Simulation summary

crystal; space group; system; method; V/N [Å^3/atom]; measured
Sn2Ge4SeTe5; C2/m; -; SevenNet-0 (machine-learned potential); 28.4; -
rhombohedral In3AlP4; R-3m; +3% uniaxial strain parallel to [0001]; DFT-PBEsol; 19.4; -
WC-type niobium nitride; -; P = 1.5 GPa; DFT-r2SCAN; 10.8; NbN (P-6m2) at ambient pressure: volume = 10.44 Å³/atom (diffraction)
tetragonal CeCu2Si2; I4/mmm; -; SevenNet-0 (machine-learned potential); 16.3; volume = 16.59 Å³/atom (198 K, diffraction)
tetragonal oxygen; P42/mnm; -; DFT (LDA); 14.5; -
hexagonal BaLiBi; P63/mmc; -; MACE-MPA-0 (machine-learned potential); 33.4; -
monoclinic MgHg2Zn2Te5; C2; -; DFT-HSE06; 32.4; -
Cd3SbI3; Pm; -; MS-PBEl; 43.6; -